{"formula": "Zn₃MgS₄", "sg": "P4̄3m", "case": "-0.5% biaxial strain in the (111) plane", "xc": "HSE06@PBE", "theoretical smallest direct gap [eV]": 3.379, "experiment": "Zn0.75Mg0.25S (alloy, P63mc): band gap = 3.95 eV (film, 300 K, optical transmission)"}
{"formula": "Sb₂S₃", "case": "two-dimensional crystal", "xc": "r2SCAN+D4", "theoretical smallest direct gap [eV]": 1.664}
{"formula": "AlScO₃", "sg": "R32", "xc": "PBE0", "theoretical smallest direct gap [eV]": 7.096}
{"formula": "CaCO3", "sg": "Pnma", "case": "-1% biaxial strain in the (010) plane", "xc": "r²SCAN", "theoretical smallest direct gap [eV]": 5.404}
{"formula": "M-TaYO₄", "sg": "C2/c", "xc": "r²SCAN", "theoretical smallest direct gap [eV]": 4.749, "experiment": "band gap = 5.0 eV (transmittance)"}
{"formula": "defect chalcopyrite In₂ZnTe₄", "xc": "HSE06@PBE", "theoretical smallest direct gap [eV]": 1.436, "experiment": "smallest direct gap = 1.87 eV (reflectivity)"}
{"formula": "tetragonal BaTiO3", "sg": "P4mm", "xc": "HSEsol", "theoretical smallest direct gap [eV]": 3.583, "experiment": "smallest direct gap = 3.13 eV (tetragonal, single crystal, 298 K, from k^2 extrapolation, optical absorption edge)"}
{"formula": "BaSb₂O₆", "sg": "P3̄1m", "xc": "WC", "theoretical smallest direct gap [eV]": 3.219}
{"formula": "ScAgO₂", "sg": "I4₁/amd", "xc": "r2SCAN0", "theoretical smallest direct gap [eV]": 4.706}
{"formula": "BeSeO₄", "sg": "I4̄", "case": "on the lattice of BeSO4", "xc": "r2SCANh", "theoretical smallest direct gap [eV]": 6.655}
{"formula": "cubic WO₃", "case": "-3% biaxial strain in the (110) plane, other dimensions held", "xc": "DFT-LDA", "theoretical smallest direct gap [eV]": 1.580, "experiment": "unstrained WO3 (P21/c): smallest direct gap = 3.5 eV (direct optical gap, photoelectrochemical)"}
{"formula": "SnSi3", "sg": "P-4m2", "xc": "GW (G0W0@LDA)", "theoretical smallest direct gap [eV]": 0.841}
{"formula": "YNbO4", "sg": "I-4m2", "xc": "GGA-PBEsol", "theoretical smallest direct gap [eV]": 2.389, "experiment": "YNbO4 (C2/c): band gap = 4.1 eV"}
{"formula": "AlZnScC₂", "sg": "P4̄m2", "case": "at 6 GPa", "xc": "PBE0", "theoretical smallest direct gap [eV]": 2.121}
{"formula": "Sn3N4", "sg": "I-43d", "xc": "PBE0@PBE", "theoretical smallest direct gap [eV]": 1.593, "experiment": "Sn3N4 (γ, spinel, Fd-3m): band gap = 1.55 eV"}
{"formula": "BiNaO₂", "sg": "C2/c", "case": "+0.75% uniaxial strain along [001]", "xc": "PBE+D4", "theoretical smallest direct gap [eV]": 0.839}